Relaxed structures from a DFT study of Zr on Cd's site in CdTe (F-43m)

They can include metastable forms and reference structures, such as a clean host or a free molecule. Learned potentials proposed many of the starting structures, and made any amorphous part.

A periodic cell (Cd26Te27Zr, charge +2), relaxed in r2SCAN+rVV10:
54
Lattice="9.7754 0 -9.7754 0 9.7754 -9.7754 9.7754 9.7754 0" pbc="T T T"
Te 11.331 11.35 -18
Te 14.662 14.656 -17.9
Te 17.912 17.93 -17.91
Te 14.666 11.431 -14.662
Te 11.429 14.651 -14.669
Te 17.903 14.655 -14.658
Te 14.663 17.904 -14.663
Te 11.403 8.156 -14.641
Te 8.159 11.392 -14.64
Cd 6.532 6.539 -13.016
Cd 9.78 9.78 -12.999
Cd 13.017 13.022 -13.009
Te 11.393 4.91 -11.396
Te 8.143 8.148 -11.405
Te 14.643 8.156 -11.399
Te 4.912 11.396 -11.387
Te 11.398 11.403 -11.398
Te 8.157 14.645 -11.396
Te 14.661 14.659 -11.422
Te 11.425 17.933 -11.408
Te 17.979 11.368 -11.34
Cd 9.774 6.562 -9.777
Cd 6.55 9.781 -9.77
Cd 12.999 9.78 -9.776
Cd 9.775 13.019 -9.773
Zr 9.763 19.466 -9.788
Cd 6.462 3.319 -9.705
Cd 3.318 6.477 -9.7
Te 8.153 4.909 -8.16
Te 14.637 11.392 -8.161
Te 11.393 14.645 -8.154
Te 11.401 8.144 -8.147
Te 4.91 8.158 -8.144
Te 8.152 11.401 -8.149
Cd 6.455 0.085 -6.456
Cd 3.259 3.269 -6.515
Cd 9.7 3.321 -6.466
Cd 0.066 6.475 -6.453
Cd 6.51 6.514 -6.501
Cd 13.021 6.543 -6.532
Cd 3.3 9.736 -6.473
Cd 9.768 9.774 -6.547
Cd 6.542 13.025 -6.535
Te 4.888 4.872 -4.889
Te 8.154 8.149 -4.901
Te 11.389 11.39 -4.915
Cd 3.326 0.092 -3.321
Cd 0.074 3.315 -3.308
Cd 6.517 3.27 -3.259
Cd 3.274 6.513 -3.268
Cd 9.728 6.471 -3.309
Cd 6.476 9.729 -3.3
Cd 3.307 3.322 -0.068
Cd 6.463 6.474 -0.062

A periodic cell (Cd26Te27Zr, net moment 2 μB), relaxed in r2SCAN+rVV10 with forces of up to 0.14 eV/Å left:
54
Lattice="9.7754 0 -9.7754 0 9.7754 -9.7754 9.7754 9.7754 0" pbc="T T T"
Te 11.42 11.422 -17.903
Te 14.66 14.655 -17.913
Te 17.886 17.879 -17.885
Cd 9.778 6.51 -16.263
Cd 13.05 9.785 -16.273
Te 11.406 8.147 -14.658
Te 8.14 11.4 -14.662
Te 14.666 11.419 -14.661
Te 11.415 14.647 -14.674
Te 17.914 14.654 -14.655
Te 14.662 17.916 -14.663
Cd 9.783 16.274 -13.056
Cd 6.516 6.526 -13.03
Cd 13.039 6.527 -13.035
Cd 9.773 9.787 -13.031
Cd 13.028 13.039 -13.024
Te 11.404 4.893 -11.407
Te 8.143 8.143 -11.407
Te 14.661 8.144 -11.405
Te 4.888 11.407 -11.402
Te 11.399 11.401 -11.4
Te 17.903 11.42 -11.425
Te 8.148 14.661 -11.405
Te 14.662 14.656 -11.409
Te 11.441 17.879 -11.441
Cd 6.508 3.274 -9.775
Cd 13.039 3.282 -9.777
Cd 3.28 6.512 -9.767
Cd 9.774 6.529 -9.774
Cd 16.275 6.506 -9.777
Cd 6.518 9.787 -9.775
Cd 13.033 9.784 -9.772
Cd 9.778 13.049 -9.77
Zr 9.774 19.508 -9.778
Te 8.139 4.89 -8.149
Te 4.89 8.148 -8.142
Te 11.404 8.141 -8.146
Te 8.151 11.399 -8.148
Te 14.661 11.403 -8.147
Te 11.404 14.665 -8.142
Cd 6.501 0.007 -6.505
Cd 3.259 3.269 -6.518
Cd 9.76 3.277 -6.51
Cd 6.516 6.526 -6.512
Cd 13.035 6.528 -6.516
Cd 9.779 9.783 -6.513
Cd 6.527 13.04 -6.522
Te 4.887 4.885 -4.888
Te 8.15 8.139 -4.888
Te 11.408 11.401 -4.888
Cd 3.278 0.011 -3.268
Cd 0.01 3.275 -3.266
Cd 6.519 3.269 -3.255
Cd 6.504 9.774 -3.275

A periodic cell (Cd26Te27Zr, charge +1, net moment 1 μB), relaxed in r2SCAN+rVV10 with forces of up to 0.11 eV/Å left:
54
Lattice="9.7754 0 -9.7754 0 9.7754 -9.7754 9.7754 9.7754 0" pbc="T T T"
Te 11.392 11.383 -17.947
Te 14.648 14.646 -17.911
Te 17.866 17.892 -17.906
Te 11.401 8.153 -14.658
Te 8.156 11.398 -14.656
Te 14.661 11.422 -14.664
Te 11.42 14.653 -14.665
Te 17.907 14.656 -14.66
Te 14.663 17.911 -14.664
Cd 6.523 6.535 -13.023
Cd 9.778 9.785 -13.015
Cd 13.027 13.034 -13.015
Te 11.398 4.898 -11.401
Te 8.143 8.146 -11.405
Te 14.648 8.148 -11.408
Te 4.904 11.408 -11.404
Te 11.403 11.401 -11.399
Te 17.925 11.395 -11.392
Te 14.675 14.649 -11.412
Te 8.155 14.66 -11.401
Te 11.467 17.899 -11.415
Cd 9.773 6.546 -9.774
Cd 6.527 9.785 -9.774
Cd 13.024 9.784 -9.771
Cd 9.775 13.032 -9.772
Zr 9.766 19.48 -9.783
Cd 6.5 3.286 -9.74
Cd 3.313 6.483 -9.735
Te 8.151 4.897 -8.149
Te 4.902 8.149 -8.139
Te 11.403 8.144 -8.145
Te 8.147 11.399 -8.149
Te 14.649 11.405 -8.146
Te 11.396 14.659 -8.149
Cd 6.481 0.047 -6.481
Cd 3.252 3.275 -6.51
Cd 9.739 3.299 -6.487
Cd 0.034 6.495 -6.476
Cd 6.519 6.521 -6.503
Cd 13.029 6.535 -6.524
Cd 3.285 9.764 -6.492
Cd 9.773 9.781 -6.529
Cd 6.528 13.034 -6.53
Te 4.887 4.884 -4.888
Te 8.15 8.149 -4.887
Te 11.394 11.396 -4.896
Cd 3.302 0.051 -3.293
Cd 0.043 3.302 -3.289
Cd 6.527 3.278 -3.263
Cd 3.26 6.521 -3.266
Cd 9.753 6.497 -3.29
Cd 6.487 9.763 -3.284
Cd 3.275 3.285 -0.033
Cd 6.465 6.481 -0.033

A periodic cell (Cd63Te64Zr, charge +2), relaxed in r2SCAN+rVV10:
128
Lattice="-13.0339 0 13.0339 0 13.0339 13.0339 -13.0339 13.0339 0" pbc="T T T"
Cd -6.513 6.52 0.007
Cd -3.316 3.319 0.068
Cd -9.711 9.719 0.068
Cd -3.321 0.073 3.32
Cd -6.534 3.276 3.27
Cd -0.07 3.319 3.315
Cd -9.764 6.507 3.271
Cd -3.271 6.538 3.272
Cd -12.968 9.718 3.323
Cd -6.503 9.768 3.275
Cd -9.722 12.978 3.311
Te -4.883 4.887 4.885
Te -8.143 8.146 4.889
Te -11.41 11.417 4.909
Te -14.654 14.658 4.911
Cd -6.514 0.011 6.518
Cd -9.764 3.274 6.499
Cd -3.268 3.275 6.533
Cd -13.027 6.52 6.521
Cd -6.513 6.515 6.518
Cd -0.003 6.518 6.515
Cd -16.288 9.783 6.535
Cd -9.759 9.768 6.528
Cd -3.269 9.767 6.506
Cd -6.517 13.034 6.517
Cd -9.779 16.292 6.533
Cd -13.032 13.036 6.563
Te -8.146 4.885 8.147
Te -4.884 8.146 8.148
Te -11.408 8.154 8.146
Te -8.146 11.415 8.147
Te -17.916 14.66 8.149
Te -14.654 17.924 8.148
Te -14.665 11.405 8.157
Te -11.401 14.669 8.157
Cd -9.71 0.075 9.711
Cd -12.964 3.32 9.717
Cd -0.061 9.716 9.714
Cd -3.314 12.975 9.72
Cd -6.498 3.275 9.765
Cd -16.288 6.538 9.779
Cd -9.759 6.537 9.76
Cd -3.266 6.506 9.766
Cd -19.533 9.784 9.781
Cd -13.026 9.785 9.781
Cd -6.527 9.767 9.761
Cd -16.284 13.044 9.783
Cd -9.78 13.03 9.78
Cd -13.039 16.29 9.781
Cd -6.534 16.292 9.779
Cd -9.778 19.537 9.782
Te -11.41 4.916 11.41
Te -14.665 8.16 11.402
Te -8.145 8.152 11.41
Te -17.909 11.406 11.403
Te -11.407 11.412 11.406
Te -4.909 11.416 11.412
Te -21.155 14.66 11.412
Te -14.658 14.664 11.408
Te -8.157 14.669 11.401
Te -17.918 17.925 11.413
Te -11.402 17.914 11.403
Te -14.653 21.162 11.413
Cd -9.718 3.32 12.964
Cd -6.519 6.519 13.028
Cd -13.033 6.567 13.033
Cd -3.32 9.717 12.968
Cd -16.285 9.785 13.041
Cd -9.782 9.785 13.025
Cd -19.504 13.037 13.036
Cd -13.033 13.037 13.034
Cd -6.564 13.037 13.033
Cd -16.285 16.289 13.028
Cd -9.781 16.289 13.04
Cd -13.032 19.51 13.036
Zr -13.032 26.057 13.035
Te -24.473 14.632 14.627
Te -14.64 24.462 14.642
Te -14.656 4.915 14.655
Te -17.92 8.154 14.658
Te -11.402 8.16 14.665
Te -21.157 11.416 14.659
Te -14.659 11.411 14.661
Te -8.158 11.405 14.665
Te -17.91 14.669 14.666
Te -11.408 14.663 14.659
Te -4.912 14.659 14.656
Te -21.184 17.92 14.675
Te -14.665 17.913 14.666
Te -8.148 17.925 14.655
Te -17.92 21.183 14.676
Te -11.411 21.164 14.657
Cd -9.78 6.537 16.287
Cd -13.041 9.784 16.287
Cd -6.534 9.784 16.286
Cd -16.286 13.03 16.287
Cd -9.782 13.044 16.285
Cd -19.533 16.292 16.289
Cd -13.027 16.289 16.286
Cd -16.287 19.537 16.288
Te -14.655 8.151 17.922
Te -17.919 11.415 17.923
Te -11.402 11.405 17.91
Te -21.183 14.678 17.918
Te -14.665 14.668 17.91
Te -8.147 14.658 17.919
Te -24.426 17.919 17.917
Te -17.922 17.927 17.924
Te -11.413 17.924 17.92
Te -21.176 21.179 17.922
Te -14.676 21.183 17.922
Te -17.92 24.427 17.92
Cd -9.777 9.783 19.531
Cd -13.036 13.035 19.505
Cd -16.287 16.291 19.534
Cd -19.55 19.553 19.551
Te -14.655 11.415 21.161
Te -17.918 14.678 21.183
Te -11.412 14.658 21.155
Te -21.178 17.927 21.178
Te -14.675 17.92 21.184
Te -24.421 21.183 21.179
Te -17.926 21.181 21.178
Te -21.181 24.428 21.181
Te -17.917 17.92 24.426
Te -21.179 21.183 24.426
Te -14.628 14.631 24.472
Te -24.458 24.464 24.461

A periodic cell (Cd63Te64Zr, net moment 2 μB), relaxed in r2SCAN+rVV10:
128
Lattice="-13.0339 0 13.0339 0 13.0339 13.0339 -13.0339 13.0339 0" pbc="T T T"
Cd -6.518 6.515 0.004
Cd -9.754 9.759 0.008
Cd -6.517 3.258 3.259
Cd -0.009 3.273 3.269
Cd -9.774 6.517 3.26
Cd -3.263 6.518 3.26
Cd -13.032 9.758 3.287
Cd -6.516 9.775 3.262
Cd -9.76 13.038 3.279
Te -4.889 4.885 4.889
Te -8.145 8.144 4.89
Te -11.404 11.407 4.897
Te -14.67 14.663 4.889
Cd -6.516 0.005 6.517
Cd -9.773 3.258 6.516
Cd -3.261 3.259 6.519
Cd -13.03 6.513 6.52
Cd -6.515 6.517 6.518
Cd -0.006 6.513 6.513
Cd -16.295 9.776 6.523
Cd -9.774 9.775 6.519
Cd -3.257 9.774 6.518
Cd -13.039 13.037 6.519
Cd -6.517 13.028 6.517
Cd -9.779 16.293 6.521
Te -8.144 4.886 8.145
Te -11.404 8.145 8.147
Te -4.886 8.144 8.147
Te -14.664 11.403 8.148
Te -8.146 11.402 8.149
Te -17.921 14.662 8.149
Te -11.407 14.661 8.148
Te -14.664 17.918 8.147
Cd -13.03 3.272 9.763
Cd -6.516 3.259 9.776
Cd -16.292 6.519 9.775
Cd -9.771 6.519 9.772
Cd -3.257 6.516 9.775
Cd -19.547 9.776 9.776
Cd -13.034 9.774 9.776
Cd -6.516 9.773 9.775
Cd -22.788 13.038 9.762
Cd -16.292 13.033 9.777
Cd -9.777 13.033 9.775
Cd -3.275 13.031 9.757
Cd -13.034 16.293 9.778
Cd -6.522 16.29 9.775
Cd -9.775 19.546 9.777
Cd -13.032 22.785 9.753
Te -11.404 4.896 11.402
Te -14.665 8.146 11.404
Te -8.145 8.145 11.405
Te -17.922 11.403 11.407
Te -11.405 11.402 11.405
Te -4.889 11.4 11.403
Te -21.178 14.668 11.41
Te -14.663 14.661 11.406
Te -8.148 14.659 11.405
Te -17.919 17.919 11.404
Te -11.404 17.92 11.408
Te -14.661 21.175 11.404
Cd -9.766 3.279 13.036
Cd -13.037 6.519 13.033
Cd -6.517 6.514 13.03
Cd -16.293 9.775 13.035
Cd -9.776 9.774 13.033
Cd -3.277 9.754 13.03
Cd -19.55 13.036 13.035
Cd -13.034 13.033 13.035
Cd -6.518 13.031 13.033
Cd -16.29 16.293 13.035
Cd -9.775 16.291 13.035
Cd -3.273 16.305 13.029
Cd -13.03 19.553 13.037
Zr -13.035 26.048 13.032
Te -14.67 4.891 14.66
Te -17.924 8.146 14.664
Te -11.406 8.145 14.662
Te -21.177 11.408 14.67
Te -14.663 11.402 14.664
Te -8.147 11.401 14.662
Te -24.422 14.68 14.684
Te -17.917 14.661 14.664
Te -11.404 14.66 14.664
Te -4.891 14.662 14.66
Te -21.174 17.927 14.671
Te -14.66 17.92 14.664
Te -8.148 17.918 14.665
Te -17.929 21.172 14.669
Te -11.403 21.18 14.67
Te -14.691 24.406 14.692
Cd -9.778 6.52 16.293
Cd -13.034 9.775 16.293
Cd -6.521 9.774 16.293
Cd -16.29 13.033 16.294
Cd -9.775 13.032 16.292
Cd -3.279 13.035 16.307
Cd -19.545 16.292 16.292
Cd -13.032 16.292 16.293
Cd -16.291 19.547 16.292
Te -14.665 8.144 17.92
Te -17.918 11.402 17.924
Te -11.403 11.402 17.921
Te -21.171 14.67 17.931
Te -14.66 14.66 17.922
Te -8.146 14.661 17.919
Te -24.437 17.922 17.923
Te -17.921 17.92 17.923
Te -11.402 17.919 17.922
Te -21.178 21.175 17.922
Te -14.67 21.17 17.933
Te -17.93 24.431 17.929
Cd -9.772 9.775 19.546
Cd -16.291 16.29 19.546
Cd -13.031 13.033 19.551
Cd -19.55 19.549 19.551
Te -14.66 11.401 21.179
Te -17.929 14.667 21.172
Te -11.401 14.662 21.179
Te -21.18 17.92 21.179
Te -14.669 17.923 21.175
Te -24.43 21.167 21.167
Te -17.923 21.177 21.181
Te -21.172 24.432 21.173
Te -14.681 14.677 24.418
Te -17.93 17.926 24.431
Te -21.173 21.173 24.434
Te -24.41 24.407 24.411

A periodic cell (Cd63Te64Zr, charge +1, net moment 1 μB), relaxed in r2SCAN+rVV10:
128
Lattice="-13.0339 0 13.0339 0 13.0339 13.0339 -13.0339 13.0339 0" pbc="T T T"
Cd -3.287 3.292 0.034
Cd -6.508 6.513 0.012
Cd -9.719 9.73 0.039
Cd -3.301 0.037 3.299
Cd -6.529 3.273 3.271
Cd -0.031 3.292 3.286
Cd -9.772 6.513 3.267
Cd -3.26 6.527 3.271
Cd -13.003 9.744 3.294
Cd -6.502 9.768 3.273
Cd -9.74 13.011 3.289
Te -4.884 4.889 4.89
Te -8.143 8.144 4.889
Te -11.41 11.413 4.893
Te -14.654 14.66 4.895
Cd -6.514 0.01 6.516
Cd -9.774 3.267 6.51
Cd -3.257 3.268 6.521
Cd -13.03 6.52 6.519
Cd -6.513 6.519 6.519
Cd -0.002 6.518 6.516
Cd -16.291 9.779 6.527
Cd -9.77 9.773 6.515
Cd -3.259 9.773 6.518
Cd -13.032 13.036 6.542
Cd -6.517 13.03 6.516
Cd -9.774 16.291 6.526
Te -8.147 4.888 8.143
Te -4.884 8.147 8.148
Te -11.407 8.153 8.142
Te -8.151 11.409 8.142
Te -17.915 14.665 8.143
Te -14.655 17.923 8.147
Te -14.664 11.404 8.152
Te -11.402 14.667 8.153
Cd -9.727 0.041 9.733
Cd -12.999 3.293 9.745
Cd -0.025 9.745 9.743
Cd -3.293 13.01 9.744
Cd -6.501 3.274 9.762
Cd -16.291 6.524 9.779
Cd -9.77 6.526 9.764
Cd -3.257 6.515 9.769
Cd -19.535 9.777 9.776
Cd -13.029 9.779 9.777
Cd -6.529 9.769 9.763
Cd -16.289 13.039 9.777
Cd -9.778 13.031 9.779
Cd -13.036 16.292 9.78
Cd -6.525 16.292 9.78
Cd -9.772 19.542 9.78
Te -11.409 4.904 11.405
Te -8.15 8.147 11.405
Te -14.665 8.154 11.401
Te -17.914 11.405 11.403
Te -11.406 11.404 11.407
Te -4.906 11.406 11.4
Te -21.157 14.67 11.403
Te -14.661 14.662 11.406
Te -8.153 14.666 11.404
Te -17.915 17.925 11.405
Te -11.401 17.918 11.405
Te -14.656 21.173 11.407
Cd -9.745 3.291 12.999
Cd -13.034 6.547 13.034
Cd -6.524 6.512 13.023
Cd -3.312 9.73 12.998
Cd -16.289 9.779 13.037
Cd -9.777 9.779 13.031
Cd -19.528 13.036 13.034
Cd -13.033 13.034 13.034
Cd -6.537 13.037 13.035
Cd -16.289 16.292 13.03
Cd -9.778 16.291 13.039
Cd -13.033 19.532 13.035
Zr -13.035 26.035 13.03
Te -24.427 14.652 14.647
Te -14.658 4.904 14.662
Te -17.915 8.146 14.665
Te -11.4 8.153 14.667
Te -21.158 11.406 14.669
Te -14.659 11.404 14.663
Te -8.152 11.405 14.665
Te -17.914 14.666 14.665
Te -11.405 14.661 14.662
Te -4.905 14.668 14.666
Te -21.178 17.922 14.668
Te -14.664 17.917 14.665
Te -8.151 17.924 14.662
Te -17.937 21.169 14.672
Te -11.408 21.172 14.663
Te -14.7 24.428 14.664
Cd -9.775 6.524 16.29
Cd -13.035 9.778 16.291
Cd -6.531 9.777 16.293
Cd -16.289 13.031 16.29
Cd -9.777 13.038 16.291
Cd -19.541 16.292 16.288
Cd -13.03 16.291 16.289
Cd -16.293 19.542 16.289
Te -14.656 8.15 17.926
Te -17.915 11.408 17.927
Te -11.401 11.403 17.917
Te -21.173 14.671 17.924
Te -14.665 14.667 17.915
Te -8.15 14.662 17.923
Te -24.43 17.92 17.922
Te -17.923 17.921 17.922
Te -11.411 17.923 17.922
Te -21.18 21.175 17.926
Te -14.675 21.179 17.922
Te -17.928 24.426 17.927
Cd -9.773 9.78 19.543
Cd -13.034 13.035 19.526
Cd -16.292 16.291 19.541
Cd -19.549 19.549 19.551
Te -14.656 11.412 21.176
Te -17.927 14.672 21.176
Te -11.41 14.66 21.17
Te -21.176 17.922 21.18
Te -14.67 17.921 21.179
Te -24.425 21.178 21.179
Te -17.92 21.175 21.177
Te -21.168 24.429 21.175
Te -17.922 17.923 24.434
Te -21.162 21.169 24.431
Te -24.394 24.429 24.438
Te -14.673 14.654 24.451

A periodic cell (Cd26Te27Zr, charge +2), relaxed in HSE06 with forces of up to 0.12 eV/Å left:
54
Lattice="9.7754 0 -9.7754 0 9.7754 -9.7754 9.7754 9.7754 0" pbc="T T T"
Te 11.328 11.343 -18
Te 14.658 14.653 -17.906
Te 17.927 17.937 -17.925
Te 14.663 11.422 -14.663
Te 11.422 14.649 -14.671
Te 17.907 14.653 -14.656
Te 14.663 17.907 -14.664
Te 11.406 8.155 -14.648
Te 8.157 11.396 -14.644
Cd 6.532 6.538 -13.017
Cd 9.78 9.78 -13.006
Cd 13.019 13.024 -13.014
Te 11.399 4.905 -11.399
Te 8.145 8.147 -11.404
Te 14.65 8.152 -11.403
Te 4.908 11.4 -11.392
Te 11.4 11.402 -11.401
Te 8.155 14.653 -11.398
Te 14.664 14.656 -11.418
Te 11.407 17.94 -11.395
Te 17.983 11.359 -11.338
Cd 9.775 6.554 -9.777
Cd 6.544 9.78 -9.77
Cd 13.006 9.778 -9.777
Cd 9.775 13.021 -9.773
Zr 9.768 19.48 -9.782
Cd 6.463 3.319 -9.7
Cd 3.321 6.473 -9.701
Te 8.151 4.905 -8.154
Te 14.641 11.395 -8.157
Te 11.395 14.653 -8.152
Te 11.402 8.143 -8.147
Te 4.903 8.155 -8.141
Te 8.15 11.4 -8.148
Cd 6.456 0.089 -6.455
Cd 3.26 3.273 -6.514
Cd 9.701 3.318 -6.468
Cd 0.068 6.472 -6.451
Cd 6.509 6.516 -6.5
Cd 13.021 6.539 -6.531
Cd 3.301 9.735 -6.472
Cd 9.77 9.775 -6.541
Cd 6.537 13.026 -6.532
Te 4.887 4.876 -4.888
Te 8.15 8.148 -4.894
Te 11.392 11.394 -4.909
Cd 3.325 0.093 -3.32
Cd 0.077 3.317 -3.308
Cd 6.517 3.274 -3.259
Cd 3.274 6.516 -3.269
Cd 9.724 6.469 -3.314
Cd 6.473 9.73 -3.302
Cd 3.306 3.318 -0.07
Cd 6.46 6.471 -0.062

A periodic cell (Cd26Te27Zr, net moment 2 μB), relaxed in HSE06:
54
Lattice="9.7754 0 -9.7754 0 9.7754 -9.7754 9.7754 9.7754 0" pbc="T T T"
Te 11.406 11.406 -17.919
Te 14.659 14.653 -17.919
Te 17.904 17.895 -17.903
Cd 9.776 6.515 -16.27
Cd 13.043 9.789 -16.281
Te 11.406 8.148 -14.661
Te 8.141 11.402 -14.665
Te 14.665 11.413 -14.661
Te 11.408 14.648 -14.673
Te 17.92 14.653 -14.655
Te 14.662 17.923 -14.663
Cd 9.781 3.268 -13.033
Cd 6.517 6.526 -13.03
Cd 13.037 6.527 -13.033
Cd 9.773 9.787 -13.034
Cd 13.03 13.038 -13.025
Te 11.405 4.889 -11.406
Te 8.144 8.146 -11.404
Te 14.663 8.145 -11.405
Te 4.885 11.406 -11.403
Te 11.4 11.4 -11.401
Te 17.918 11.406 -11.41
Te 8.148 14.663 -11.405
Te 14.665 14.655 -11.404
Te 11.424 17.895 -11.423
Cd 6.516 3.267 -9.777
Cd 13.033 3.272 -9.775
Cd 3.275 6.517 -9.77
Cd 9.774 6.526 -9.775
Cd 16.279 6.511 -9.775
Cd 6.515 9.787 -9.775
Cd 13.036 9.785 -9.772
Cd 9.778 13.049 -9.77
Zr 9.773 19.515 -9.778
Te 8.141 4.887 -8.148
Te 4.888 8.148 -8.143
Te 11.403 8.143 -8.147
Te 8.151 11.399 -8.147
Te 14.664 11.403 -8.146
Te 11.404 14.667 -8.142
Cd 6.509 0.005 -6.511
Cd 3.259 3.267 -6.517
Cd 9.767 3.269 -6.517
Cd 6.517 6.526 -6.514
Cd 13.034 6.527 -6.517
Cd 9.78 9.784 -6.511
Cd 6.526 13.039 -6.521
Te 4.887 4.884 -4.888
Te 8.148 8.141 -4.887
Te 11.408 11.402 -4.885
Cd 3.269 0.008 -3.261
Cd 6.519 3.267 -3.255
Cd 9.782 6.507 -3.274
Cd 6.511 9.78 -3.267

A periodic cell (Cd26Te27Zr, charge +1, net moment 1 μB), relaxed in HSE06 with forces of up to 0.11 eV/Å left:
54
Lattice="9.7754 0 -9.7754 0 9.7754 -9.7754 9.7754 9.7754 0" pbc="T T T"
Te 11.39 11.382 -17.958
Te 14.65 14.645 -17.917
Te 17.872 17.901 -17.918
Te 11.401 8.156 -14.661
Te 8.155 11.397 -14.655
Te 14.665 11.416 -14.661
Te 11.418 14.651 -14.665
Te 17.911 14.656 -14.663
Te 14.663 17.909 -14.665
Cd 6.525 6.533 -13.021
Cd 9.779 9.783 -13.015
Cd 13.029 13.031 -13.017
Te 11.404 4.907 -11.409
Te 8.146 8.147 -11.403
Te 14.656 8.15 -11.411
Te 4.904 11.405 -11.405
Te 11.405 11.399 -11.399
Te 17.932 11.394 -11.379
Te 14.674 14.649 -11.408
Te 8.154 14.655 -11.404
Te 11.46 17.906 -11.407
Cd 9.775 6.539 -9.776
Cd 6.528 9.784 -9.773
Cd 13.028 9.781 -9.775
Cd 9.779 13.033 -9.773
Zr 9.772 19.471 -9.779
Cd 6.502 3.288 -9.735
Cd 3.31 6.486 -9.734
Te 11.404 8.145 -8.152
Te 8.147 4.904 -8.145
Te 4.901 8.152 -8.139
Te 8.15 11.4 -8.15
Te 14.649 11.404 -8.147
Te 11.399 14.656 -8.147
Cd 6.48 0.05 -6.48
Cd 3.256 3.273 -6.51
Cd 9.736 3.295 -6.493
Cd 0.033 6.499 -6.483
Cd 6.514 6.528 -6.5
Cd 13.027 6.532 -6.529
Cd 3.284 9.766 -6.493
Cd 9.775 9.778 -6.532
Cd 6.526 13.032 -6.53
Te 4.888 4.883 -4.888
Te 8.153 8.15 -4.886
Te 11.397 11.396 -4.899
Cd 3.303 0.052 -3.296
Cd 0.046 3.3 -3.287
Cd 6.523 3.274 -3.265
Cd 3.268 6.531 -3.273
Cd 9.755 6.495 -3.286
Cd 6.497 9.762 -3.281
Cd 3.271 3.286 -0.04
Cd 6.47 6.48 -0.036

A periodic cell (Cd26Te27Zr, charge +2), relaxed in DD-RSH-CAM:
54
Lattice="9.7754 0 -9.7754 0 9.7754 -9.7754 9.7754 9.7754 0" pbc="T T T"
Te 11.331 11.346 -17.998
Te 14.658 14.653 -17.903
Te 17.927 17.938 -17.925
Te 14.664 11.426 -14.663
Te 11.426 14.65 -14.671
Te 17.903 14.654 -14.656
Te 14.663 17.904 -14.663
Te 11.403 8.156 -14.647
Te 8.159 11.395 -14.642
Cd 6.532 6.538 -13.017
Cd 9.78 9.779 -13.003
Cd 13.019 13.024 -13.013
Te 11.397 4.907 -11.398
Te 8.145 8.147 -11.404
Te 14.649 8.155 -11.401
Te 4.91 11.398 -11.39
Te 11.4 11.402 -11.4
Te 8.158 14.652 -11.396
Te 14.665 14.656 -11.421
Te 11.408 17.941 -11.395
Te 17.981 11.361 -11.339
Cd 9.774 6.555 -9.776
Cd 6.546 9.78 -9.77
Cd 13.003 9.777 -9.777
Cd 9.775 13.018 -9.773
Zr 9.766 19.479 -9.784
Cd 6.464 3.318 -9.701
Cd 3.322 6.471 -9.702
Te 8.153 4.907 -8.155
Te 14.639 11.394 -8.159
Te 11.393 14.651 -8.154
Te 11.402 8.144 -8.147
Te 4.904 8.157 -8.144
Te 8.15 11.401 -8.148
Cd 6.455 0.088 -6.454
Cd 3.259 3.272 -6.514
Cd 9.702 3.317 -6.468
Cd 0.066 6.47 -6.45
Cd 6.509 6.517 -6.501
Cd 13.021 6.539 -6.531
Cd 3.301 9.735 -6.472
Cd 9.77 9.774 -6.543
Cd 6.537 13.025 -6.533
Te 4.887 4.876 -4.888
Te 8.152 8.151 -4.896
Te 11.391 11.393 -4.91
Cd 3.326 0.092 -3.321
Cd 0.075 3.316 -3.308
Cd 6.518 3.274 -3.258
Cd 3.273 6.517 -3.268
Cd 9.724 6.468 -3.314
Cd 6.474 9.731 -3.302
Cd 3.307 3.318 -0.069
Cd 6.458 6.469 -0.062

A periodic cell (Cd26Te27Zr, net moment 2 μB), relaxed in DD-RSH-CAM with forces of up to 0.11 eV/Å left:
54
Lattice="9.7754 0 -9.7754 0 9.7754 -9.7754 9.7754 9.7754 0" pbc="T T T"
Te 11.401 11.401 -17.924
Te 14.659 14.653 -17.92
Te 17.908 17.9 -17.907
Cd 9.775 6.516 -16.271
Cd 13.041 9.79 -16.283
Te 11.406 8.149 -14.662
Te 8.141 11.403 -14.666
Te 14.665 11.413 -14.661
Te 11.407 14.648 -14.673
Te 17.921 14.653 -14.655
Te 14.662 17.923 -14.662
Cd 9.78 3.266 -13.031
Cd 6.517 6.525 -13.03
Cd 13.036 6.527 -13.033
Cd 9.773 9.786 -13.035
Cd 16.289 9.782 -13.041
Cd 13.03 13.037 -13.026
Cd 9.783 16.283 -13.049
Te 11.404 4.889 -11.406
Te 8.144 8.146 -11.404
Te 14.664 8.146 -11.405
Te 4.885 11.406 -11.403
Te 11.4 11.4 -11.4
Te 17.923 11.401 -11.405
Te 8.148 14.664 -11.405
Te 14.665 14.655 -11.403
Te 11.42 17.9 -11.419
Cd 6.518 3.265 -9.778
Cd 13.03 3.27 -9.773
Cd 3.273 6.518 -9.77
Cd 9.774 6.525 -9.775
Cd 16.281 6.513 -9.774
Cd 6.515 9.787 -9.775
Cd 13.037 9.784 -9.772
Cd 9.778 13.049 -9.771
Zr 9.773 19.515 -9.778
Te 8.141 4.887 -8.148
Te 4.887 8.149 -8.142
Te 11.403 8.144 -8.147
Te 8.151 11.399 -8.148
Te 14.665 11.403 -8.146
Te 11.404 14.669 -8.142
Cd 6.511 0.004 -6.513
Cd 3.258 3.266 -6.518
Cd 9.768 3.266 -6.52
Cd 6.517 6.526 -6.515
Cd 13.034 6.526 -6.518
Cd 9.78 9.784 -6.511
Cd 6.526 13.039 -6.521
Te 4.887 4.884 -4.888
Te 8.149 8.142 -4.886
Te 11.408 11.403 -4.884
Cd 3.267 0.007 -3.259
Cd 6.519 3.267 -3.255
